At the DFT (PBEsol) level, Si3C2Ge (I-4m2) ([110] axis strained uniaxially by -1.6%) shows a unit-cell parameter a of 3.244 Å, a lattice constant c of 14.86 Å, a ρ of 3.844 g/cm3, a mean nearest-neighbour (NN) spacing of 1.984 Å, a smallest first-neighbour distance of germanium of 2.316 Å and a longest center-to-vertex distance in the Ge coordination polyhedron of 2.316 Å.

At the DFT (PBEsol) level, Ti2HfCN2 (Imm2) ([100] axis strained uniaxially by +1%) shows a volume per atom of 10.3 Å³ per atom.

According to DFT-LDA, GeSi2N4 (P21/m) (-1% equibiaxial strain in (001)) has a directionally averaged hole effective mass (harmonic mean) of 1.169 m_e, an energy difference ΔE with respect to the unstrained lattice of 3.022 meV/atom and a mean in-plane stress σ∥ (positive = tensile) of -4.425 GPa.

At the DFT (PBE) level, In5Bi3 intermetallic (I4/mcm) (at a pressure of 1 GPa) shows a density of electronic states g(E) within roughly 0.4 eV on either side of the Fermi level of 0.523 states/eV per atom.

When CuAlS2 (I-42d) is measured, the electron mass is 0.12 m_e (single crystal, exciton reflectivity analysis). According to DFT (PBE), chalcopyrite CuAlS2 (I-42d) has a me* of 0.21 m_e.

According to HSE06 hybrid DFT, S (P3221) has a calculated smallest valence-to-conduction band gap at the same k-point of 3.272 eV.

At the DFT (PBEsol) level, Mg4HgO5 (magnesium mercury oxide) (R-3m) shows a me* of 0.36 m_e.

According to AM05, GaAlP2 (gallium aluminum phosphide) (Cm) (Cm configuration, 44% heteroatomic pairs) (remark: doubtful: it includes the strain energy of another functional's geometry) has an enthalpy of formation of -0.47 eV atom⁻¹.

At the PET-OMat-S (machine-learned potential) level, TiTaWSi6 (titanium tantalum tungsten silicide) (P2) ([001] axis strained uniaxially by +1.5%) shows an energy difference ΔE with respect to the unstrained lattice of 3.143 meV/atom and a uniaxial stress σ (positive in tension) of 4.658 GPa.

At the DFT (PBE) level, Mg4GeSnO8 (P3m1) shows a me* of 0.36 m_e.

According to PET-OMat-S (machine-learned potential), Ni4GeSi3 (R3) (-1% equibiaxial strain in (0001)) has an energy difference ΔE with respect to the unstrained lattice of 1.319 meV/atom and a mean in-plane stress σ∥ (positive = tensile) of -1.782 GPa.

At the DFT (PBE) level, Pb2ZrTiO6 (lead zirconium titanium oxide) (Pmm2) (+1% equibiaxial strain in (100)) shows a calculated smallest valence-to-conduction band gap at the same k-point of 2.348 eV.

At the SevenNet-0 (machine-learned potential) level, epsilon-FeSi ([111] axis strained uniaxially by +1.6%) shows an energy difference ΔE with respect to the unstrained lattice of 1.533 meV/atom and a uniaxial stress σ (positive in tension) of 2.771 GPa.

According to DFT (PBEsol), ScYO3 (scandium yttrium oxide) (R32) has an enthalpy of formation of -3.59 eV atom⁻¹.

At the PBE0 level, ZrSiC2 (P63mc) (+1.5% biaxial strain in the (0001) plane) shows a calculated smallest valence-to-conduction band gap at the same k-point of 2.337 eV.

According to DFT (PBE), Ta7W intermetallic (Im-3m) (+3% equibiaxial strain in (001)) has a density of electronic states g(E) within roughly 0.2 eV on either side of the Fermi level of 1.228 states/eV per atom, an energy difference ΔE with respect to the unstrained lattice of 20.77 meV/atom and a mean in-plane stress σ∥ (positive = tensile) of 6.073 GPa.

At the DFT (PBE) level, Cu3Fe2Ni5 (P4/mmm) shows a volume per atom of 11.5 Å³ per atom.

Experiment gives unstrained SiC (alpha, wurtzite, P63mc) an electron mass of 0.6 m_e (300 K). At the DFT (PBE) level, 21R-SiC ([0001] axis strained uniaxially by +1.5%) shows a me* of 0.52 m_e.

According to PBE+U, Gd2Cu3P4 (gadolinium copper phosphide) (Ibam) has a net spin moment of 0.00 μB per atom.

According to PET-OMat-S (machine-learned potential), SiSn (R3m) has a volume per atom of 28.0 Å³ per atom.

According to DFT (PBE), Pb3Si2C3 (P3m1) has a density of electronic states g(E) within roughly 0.2 eV on either side of the Fermi level of 0.332 states/eV per atom.

At the DFT (PBE) level, CoF3 (cobalt fluoride) (R-3c) ([11-20]–[0001] shear strain: +1.8%) shows a mean nearest-neighbour (NN) spacing of 1.891 Å, a smallest first-neighbour distance of cobalt of 1.886 Å and a longest center-to-vertex distance in the Co coordination polyhedron of 1.902 Å.

According to DFT (PBEsol), CrMnSi2 (chromium manganese silicide) (P21) has a calculated bandgap of 0.00 eV.

At the DFT (PBEsol) level, PdAs2O6 (P-31m) shows a volume per atom of 10.7 Å³ per atom.

At the GFN1-xTB (tight binding) level, SnGeSi5C5 (Cm) (+2% biaxial strain in the (001) plane, other dimensions held) shows a density of electronic states g(E) within roughly 0.4 eV on either side of the Fermi level of 0.190 states/eV per atom.

According to PBE+D3(BJ), MoSeTe (R3m) ([1-100]–[0001] shear strain: +4.5%) (remark: without LO-TO splitting) has a top zone-centre optical mode of 318 cm⁻¹.

According to DFT (PBE), Cr2Si (P-3m1) (-0.8% biaxial strain in the (11-20) plane) (remark: doubtful) has a unit-cell parameter a of 4.064 Å, a lattice constant c of 4.917 Å, a ρ of 6.192 g/cm3, a mean nearest-neighbour (NN) spacing of 2.434 Å, a smallest first-neighbour distance of chromium of 2.421 Å and a longest center-to-vertex distance in the Cr coordination polyhedron of 2.940 Å.

In the lab, unstrained NiSi (Pnma) shows a volume of 12.10 Å³/atom (diffraction). According to DFT-LDA, orthorhombic NiSi (Pnma) (-2% equibiaxial strain in (010)) has a volume per atom of 11.3 Å³ per atom.

At the PET-OMat-S (machine-learned potential) level, GeSi2O6 (C2) (remark: without LO-TO splitting) shows a top zone-centre optical mode of 1094 cm⁻¹.

At the DFT (PBE) level, an ultrathin sheet of AlInSeTe2 (same cell size and shape as SbInSeTe2) (remark: doubtful) shows a density of electronic states g(E) within roughly 0.2 eV on either side of the Fermi level of 0.253 states/eV per atom.

According to HSE06 hybrid DFT, Al5NAs4 (R3m) has a calculated smallest valence-to-conduction band gap at the same k-point of 0.501 eV.

According to r2SCAN meta-GGA, LiMnS2 (lithium manganese sulfide) (C2/m) (remark: not the ground state) has a calculated bandgap of 0.00 eV.